Compound	Space group	System	Theory	Remark	Result	measured
CaSnS3 (calcium tin sulfide)	Pnma	-	HISS	-	computed band gap 1.80 eV	CaSnS3 (orthorhombic, Pnma): band gap 1.72 eV (film)
Hg2MgSe2Te	Immm	-	PBEsol	-	lowest optical phonon at the zone centre (negative if imaginary) 33.59 cm⁻¹	-
Ag2ZnGeS4	Pc	-	PBEsol+D3(BJ)	-	hole mass (harmonic mean over directions) 0.404 m_e	-
RbAu3S2 (rubidium gold sulfide)	P-3m1	-	M06-2X	-	computed smallest direct gap 5.189 eV	-
oxygen difluoride (OF2)	I41/amd	under an applied pressure of 1 GPa	rVV10	-	computed smallest direct gap 2.352 eV	-
MgHgZnCdTe4	Cm	(010)-plane biaxial strain: -2%	SevenNet-l3i5 (machine-learned potential)	-	volume 33.8 Å³/atom	-
intermetallic Co2PdSn4	R-3m	(0001)-plane biaxial strain: +2.25%	r2SCAN	without LO-TO splitting	highest zone-center phonon 207 cm-1	-
Ir2RhCo2	Cmcm	-	PET-OMat-S (machine-learned potential)	-	formation energy 0.03 eV/atom	-
Ti3RhZn2	P4mm	-	PBEsol	-	lowest optical phonon at the zone centre (negative if imaginary) 125.2 cm⁻¹; resistivity from phonons at 300 K (in the basal plane) 59.33 μΩ cm; resistivity from phonons at 300 K (along c) 281.3 μΩ cm; electron-phonon coupling constant λ 0.509; electrons' mean free path at 300 K 2.434 nm	-
In2Al2P3As	R3m	(0001)-plane biaxial strain: +1.5%	PBEsol	-	energy relative to the unstrained cell 4.830 meV/atom; mean in-plane stress, positive in tension 2.158 GPa	-
wurtzite-stannite copper cadmium germanium sulfide	Pmn21	-	r²SCAN+D3(BJ)-ATM	-	formation energy -0.58 eV/atom	-
MoAuSe4 (molybdenum gold selenide)	P2/m	-	LDA	-	density of states within about 0.4 eV of the Fermi level 0.512 states/eV per atom	-
Cd2Mg3ZnS6	Cm	-	GAM	-	electron effective mass 0.23 m_e	-
LaInS2	R-3m	-	r2SCAN	-	electron effective mass 1.77 m_e	-
Al4AsSb3	R3m	-	HSE06	-	elastic constant C13 30.76 GPa; elastic constant C33 120.2 GPa; elastic constant C44 30.85 GPa; Poisson's ratio (Hill average) 0.256; Vickers hardness (empirical estimate) 5.234 GPa; longitudinal speed of sound in a polycrystal 5.075 km/s	-
Ca2MgS3 (calcium magnesium sulfide)	P-3m1	-	SCAN+rVV10	-	computed band gap 2.91 eV	-
ordered Mg0.8Zn0.2Te	R3m	-	r²SCAN+D4	-	computed smallest direct gap 2.087 eV	-
GaAlTe3 (gallium aluminum telluride)	Cc	-	PBEsol	-	hole mass (harmonic mean over directions) 0.521 m_e; shear modulus (Hill average) 17.40 GPa; Young's modulus (Hill average) 42.91 GPa; highest zone-centre vibration of the computed cell 341.9 cm⁻¹; Poisson's ratio (Hill average) 0.233; longitudinal speed of sound in a polycrystal 3.117 km/s	-
SrCoS2O8	C2/m	using the BaCoS2O8 cell parameters	PBEsol	-	magnetic moment 0.25 μB/atom	-
orthorhombic barium silicide	-	-	HSE06	-	computed band gap 1.35 eV	band gap 1.3 eV
BaGa2O4	P6322	-	HSE06	-	volume 16.0 Å³/atom	-
Cs2SeI4	I4/mmm	(001)-plane biaxial strain: +1.5%	r²SCAN+D4	-	energy relative to the unstrained cell 0.940 meV/atom; mean in-plane stress, positive in tension 0.191 GPa	-
fluorite-type CoSi2	Fm-3m	-	r²SCAN+rVV10	-	volume 12.5 Å³/atom	volume 12.87 Å³/atom (diffraction)
TaWSe3S	Pm	+0.75% biaxial strain in the (001) plane	rMS-RPBEl	-	density of states within about 0.2 eV of the Fermi level 0.465 states/eV per atom	-